First-principles data

| compound | space group | system | theory | remark | result | expt. |
|---|---|---|---|---|---|---|
| hexagonal diamond Si | - | - | DFT-HSE06 | - | computed E_g (direct) 1.801 eV | Si (phase not stated): smallest direct gap 3.4 eV (4.2 K, at Γ point) |
| Bi₂Sn₆AuPt | C2, monoclinic | - | DFT-PBEsol | - | average volume per atom 25 Å³/atom | - |
| TiPdSi2 | Pmc21 | -1% biaxial strain in the (010) plane | DFT-PBE | - | a 3.711 Å; b lattice parameter 10.38 Å; cell parameter along the c axis 6.160 Å; theoretical density 5.893 g/cm^3; average nearest-neighbor distance 2.480 Å; shortest center-to-vertex distance in the Si coordination polyhedron 2.408 Å | - |
| GeSi₂P₄ | P2₁/m, monoclinic | (100) in-plane biaxial strain of +2.4%, no out-of-plane cell relaxation | DFT-PBEsol | - | total energy per atom referenced to zero strain 12.04 meV per atom; average in-plane stress (tensile positive) 3.536 GPa | - |
| RuZrPbSrO₆ | I4̄, tetragonal | - | vdW-DF-C09 | - | density of states at the Fermi level 0.286 states/eV per atom; spin polarization P close to the Fermi level -99.35 %; largest atomic spin magnetic moment 1.306 μB | - |
| Hf3ZrC4 | Pm-3m | - | DFT-PBEsol | - | D(E) averaged from about 0.2 eV below to about 0.2 eV above E_F 0.130 states/eV per atom; G_H 187.2 GPa; modulus of elasticity (Hill average) 449.6 GPa; C11 536.8 GPa; C12 107.8 GPa; C44 170.8 GPa | - |
| LiNaO | P4/nmm | - | PBE+D3(BJ) | - | average volume per atom 10 Å³/atom | - |
| B2NP | P-6m2 | - | r2SCAN+rVV10 | - | E_form 0.1 eV atom⁻¹ | - |
| VPtTe4 | P2/m | - | vdW-DF-cx | doubtful: it includes the strain energy of another functional's geometry | E_form -0.2 eV atom⁻¹ | - |
| InBiSb₄Te₉ | - | nanosheet, isotropic in-plane strain of +0.8% | HSE06@PBE | doubtful | E_vac − E_CBM 4.4 eV | - |
| Nb₂SeS | P6̄m2, hexagonal | - | PET-OMat-S (machine-learned potential) | - | E_form -0.7 eV atom⁻¹ | - |
| Zn₃Mg₂S₃Se₂ | R3m, rhombohedral | - | DFT-PBEsol | - | E_form -1.0 eV atom⁻¹ | - |
| Zn₇MgO₈ | Pm, monoclinic | - | DFT-PBE | - | a 5.678 Å; b lattice parameter 3.286 Å; cell parameter along the c axis 10.56 Å; theoretical density 5.143 g/cm^3; average nearest-neighbor distance 1.995 Å; lattice parameter β (conventional cell) 90.00 deg | - |
| A-type Gd₂O₃ | - | - | DFT-r2SCAN | - | lowest zone-center optical phonon frequency (negative if imaginary) 103.7 1/cm | - |
| SnSi₂CGe₂ | Imm2, orthorhombic | [001]–[100] shear strain: +4.5% | WC | - | D(E) averaged from about 0.2 eV below to about 0.2 eV above E_F 0.218 states/eV per atom; total energy per atom referenced to zero strain 5.449 meV per atom; stress in shear 2.121 GPa | - |
| TiZr₂Pb₃O₉ | Amm2, orthorhombic | P = 2 GPa | DFT-PBE | - | average volume per atom 14 Å³/atom | - |
| NbTaK₂O₆ | P4/mmm, tetragonal | - | DFT-PBEsol | doubtful | hole effective mass (harmonic mean over directions) 1.455 mₑ | - |
| Ge₃Si | Pmn2₁, orthorhombic | +1.5% uniaxial strain parallel to [001] | DFT-PBEsol | - | largest Ge–ligand distance in the first coordination shell 2.475 Å | - |
| PbCdMg₂ | Pmm2, orthorhombic | -1% isotropic strain within the (100) plane | DFT-PBE | - | average volume per atom 24 Å³/atom | - |
| SnGeSi | Imm2 | -0.8% biaxial strain in the (100) plane | DFT-r2SCAN | - | a 4.143 Å; b lattice parameter 12.41 Å; cell parameter along the c axis 5.848 Å; theoretical density 4.847 g/cm^3; average nearest-neighbor distance 2.464 Å; shortest center-to-vertex distance in the Sn coordination polyhedron 2.579 Å | - |
| CrB-type CaSi | Cmcm, orthorhombic | - | DFT (LDA) | doubtful | mean carrier speed at the Fermi energy 3.389 10⁵ m/s | - |
| CuAu-type GaInAs₂ | - | - | DFT-PBE | - | theoretical density 5.212 g/cm^3; average nearest-neighbor distance 2.555 Å; a 4.215 Å; cell parameter along the c axis 5.997 Å; ⟨d_NN⟩ (As site, 4-fold coordination) 2.588 Å | - |
| CaH₂O₂ | P3̄m1, trigonal | - | PBE+D3(BJ) | - | average volume per atom 11 Å³/atom | volume 10.84 Å³/atom (83 K, diffraction) |
| Pt₂ThSi₂ | P4/nmm, tetragonal | -1% isotropic strain within the (001) plane | DFT-r2SCAN | - | lowest zone-center optical phonon frequency (negative if imaginary) 70.76 1/cm | - |